Simulation summary

crystal, symmetry, theory, mean atomic volume [A^3/atom], experimental value
monoclinic tungsten(VI) oxide, P2_1/c, revTPSS, 14, volume 13.24 Å³/atom (diffraction)